Computed values

[r2SCAN] SrLaCuS3 [Cmcm], +0.8% uniaxial strain along [010]: volume = 23.9 Å³/atom
[r2SCAN] RhPd7 [Fm-3m]: density of states within about 0.2 eV of the Fermi level = 1.910 states/eV per atom, shear modulus (Hill average) = 54.99 GPa, Young's modulus (Hill average) = 151.0 GPa, elastic constant C11 = 239.3 GPa, elastic constant C12 = 177.4 GPa, elastic constant C44 = 80.76 GPa
[DD-r²SCANH] tetragonal BeAl2SiN4 [I-42m]: computed smallest direct gap = 5.598 eV
[r2SCAN] K2PdS2 [Cmc21]: lattice constant a = 3.624 Å, lattice constant b = 11.58 Å, lattice constant c = 11.88 Å, density = 3.315 g/cm³, mean distance to the nearest neighbour = 2.701 Å
[HLE16] monoclinic C4H4N6S2 [C2/c], under an applied pressure of 8 GPa (remark: doubtful): hole mass (harmonic mean over directions) = 2.705 m_e
[PBEsol] PdIn2F5 [P4/mmm], -1% biaxial strain in the (001) plane: density of states within about 0.2 eV of the Fermi level = 0.070 states/eV per atom, energy relative to the unstrained cell = 1.075 meV/atom, mean in-plane stress, positive in tension = -0.459 GPa
[r2SCAN] cubic perovskite TlMnCl3: volume = 25.0 Å³/atom
[OFR2] orthorhombic Ti2ZnGa3 [Cmmm]: density of states within about 0.2 eV of the Fermi level = 0.427 states/eV per atom
[HSE06] LiTaO3 [Pm-3m]: volume = 12.1 Å³/atom [measured: LiTaO3 (R3c): volume 10.56 Å³/atom (diffraction)]
[rVV10] monoclinic C3H6MoN2O6 [P21/m], under an applied pressure of 1.5 GPa (remark: doubtful): hole mass (harmonic mean over directions) = 4.893 m_e
[HISS] orthorhombic Fe5Co6In [Immm], +1.6% (001) biaxial strain, out-of-plane dimension fixed: computed band gap = 0.00 eV
[r²SCAN+SOC] orthorhombic Ti4MoGeSi2 [Imm2], (001) biaxial strain, ε = +1.2%: density of states within about 0.2 eV of the Fermi level = 0.577 states/eV per atom
[PBEsol] orthorhombic CrTe5 [Cmmm]: formation energy = 0.01 eV/atom
[PBEsol] cubic PtAg [Fd-3m] (remark: doubtful): density of states within about 0.2 eV of the Fermi level = 0.488 states/eV per atom
[LDA] hexagonal ScInS2 [P63/mmc], (10-10) biaxial strain, ε = +1% (remark: doubtful): electron effective mass = 0.42 m_e
[r2SCAN] NiOF3 [C2/m], -2.4% uniaxial strain along [010]: largest spin moment on one atom = 2.044 μB
[optPBE-vdW] Zr2VS4Se2 [P3m1], at 4 GPa: density of states within about 0.2 eV of the Fermi level = 0.389 states/eV per atom, spin polarisation near the Fermi level = -26.70 %, largest spin moment on one atom = 0.873 μB
[PBEsol+D3] tetragonal In2GaP2As [I4mm] (remark: doubtful: it includes the strain energy of another functional's geometry): formation energy = -0.03 eV/atom
[PBEsol] rhombohedral CdH12TeO9 [R3]: computed smallest direct gap = 4.366 eV
[PBEsol] orthorhombic Ni3Pt9Al4 [Amm2], constrained to the Pd3Pt9Al4 lattice: density of states within about 0.4 eV of the Fermi level = 0.749 states/eV per atom
[SCAN] Ti2MoCo6Ni3 [R3m]: computed band gap = 0.00 eV
[AM05] trigonal NaMgYI6 [P312] (remark: doubtful): hole mass (harmonic mean over directions) = 0.956 m_e
[SevenNet-0 (machine-learned potential)] hexagonal CsScTe2 [P63/mmc], constrained to the RbScTe2 lattice: shear modulus (Hill average) = 13.86 GPa, Young's modulus (Hill average) = 36.58 GPa, elastic constant C11 = 45.43 GPa, elastic constant C12 = 21.76 GPa, elastic constant C13 = 28.09 GPa, elastic constant C33 = 64.57 GPa
[LDA] tetragonal Pb2HgSeTe2 [I4/mmm]: formation energy = -0.24 eV/atom